Simulation summary

Calculations on RuFe2ZnC (P4/mmm) (+2.4% uniaxial strain along [001]) with r2SCAN yield a mean density of states in a window of roughly ±0.2 eV centred on E_F of 0.671 states/eV per atom, a spin polarization near the Fermi level of -42.10 % and a maximum site-projected spin moment of 2.365 Bohr magnetons.
Calculations on MgZn6S6Se (R3m, No. 160) (ε_biax = +1% in the (0001) plane) with PBEsol yield a V/N of 20.4 Å3/atom.
Calculations on Fe3Rh2PtNi2 (Cm, No. 8) with PET-OMat-S (machine-learned potential) yield a modulus of rigidity (Hill average) of 73.69 GPa, a VRH-averaged elastic modulus E of 187.6 GPa, a VRH Poisson's ratio of 0.273, a longitudinal wave velocity of the polycrystalline aggregate of 4.613 km/s, a polycrystalline transverse sound velocity of 2.579 km/s and a θ_D from the mean sound velocity of 364.9 K.
With PET-MAD-S 1.6 (machine-learned potential), we obtain for Sr2BaPBi (P4/mmm, No. 123) a V/N of 40.6 Å3/atom.
As measured, unstrained Ta3Au (Pm-3n) has a volume of 17.78 Å³/atom (diffraction). With r2SCAN, we obtain for A15 Ta3Au ([110] axis strained uniaxially by +1.2%) a V/N of 17.8 Å3/atom.
Calculations on Ga3AlBSb5 (R3m, No. 160) with LDA yield a V/N of 25.8 Å3/atom.
With r2SCAN, we obtain for In3AlP4 (R-3m, No. 166) (+3% [0001] uniaxial strain, lateral dimensions fixed) (remark: doubtful) a mean density of states in a window of roughly ±0.2 eV centred on E_F of 0.468 states/eV per atom.
With HSE06, we obtain for PbTe2 (I4/mcm) a V/N of 33.2 Å3/atom.
Calculations on VHg (P21/m) with r2SCAN yield a mean density of states in a window of roughly ±0.2 eV centred on E_F of 0.816 states/eV per atom and an avg. Fermi velocity v_F of 3.556 10⁵ m/s.
With r²SCAN+SOC, we obtain for NbMoPt6 (P4/mmm, No. 123) (ε_biax = -1.5% in the (001) plane) a mean density of states in a window of roughly ±0.2 eV centred on E_F of 0.728 states/eV per atom, a maximum site-projected spin moment of 1.861 Bohr magnetons and a magnitude of the largest atomic orbital magnetic moment of 0.053 Bohr magnetons.
With HLE17, we obtain for CsBrF2 (R-3m, No. 166) an electron effective mass of 2.04 mₑ.
With MS-B86bl, we obtain for Cu4Se3 (I41/amd, No. 141) (remark: doubtful: the average over energy may be far from the value at the Fermi level itself, and can even change the other way) a mean density of states in a window of roughly ±0.4 eV centred on E_F of 0.391 states/eV per atom.
With LDA, we obtain for NaYAg2Cl6 (R3, No. 146) (external pressure of 6 GPa) a calculated lowest direct band-gap energy E_dir of 2.757 eV.
Calculations on AlInSe3 (R3m) with PET-OMAD-S+D3(BJ) (machine-learned potential) yield a V/N of 23.1 Å3/atom.
Calculations on HfTiVS6 (P3m1) with rev-vdW-DF2 yield a net magnetic moment μ of 0.11 μB per atom.
Calculations on orthorhombic LaLuO3 (ε_biax = -1.2% in the (100) plane) with SevenNet-0 (machine-learned potential) yield a V/N of 14.5 Å3/atom.
With r2SCAN, we obtain for Mg4Pt2Ag (R-3m, No. 166) (ε_biax = -2.4% in the (0001) plane) an out-of-plane strain normal to (0001) of 2.581 %.
With PBEsol, we obtain for ScNbO4 (Cmmm) a unit cell dimension a of 6.647 Å, a lattice parameter b of 6.833 Å, a c of 3.110 Å, a D_calc of 4.745 g/cc, a mean nearest-neighbour distance of 1.992 Å and a shortest O nearest-neighbour distance of 1.950 Å.
Calculations on Al5Ga2P6As (R3m, No. 160) with PBEsol yield a hole conductivity effective mass (directional harmonic mean) of 0.368 mₑ.
With r2SCAN, we obtain for Ta3Zr2Fe2 (C2/m, No. 12) (ε_biax = +1.2% in the (001) plane) a mean density of states in a window of roughly ±0.2 eV centred on E_F of 0.889 states/eV per atom, a strain energy per atom of 2.593 meV/atom and an average in-plane stress (σ_xx + σ_yy)/2 (tensile > 0) of 1.689 GPa.
Calculations on RhCoZnAl (F-43m, No. 216) with r2SCAN yield a mean density of states in a window of roughly ±0.2 eV centred on E_F of 0.363 states/eV per atom and an avg. Fermi velocity v_F of 5.984 10⁵ m/s.
Calculations on RaAs2O6 (P-31m, No. 162) with PET-MAD-S 1.6 (machine-learned potential) yield a lowest zone-center optical phonon frequency (negative if imaginary) of 87.76 cm⁻¹.
Calculations on Pb4Ge7C5 (Pm) with vdW-DF-C09 (remark: doubtful: it includes the strain energy of another functional's geometry) yield a formation energy of 0.65 eV/atom.
Calculations on Ti2CoPtSi2 (R3m) with OFR2 yield a calculated band-gap energy of 0.00 eV.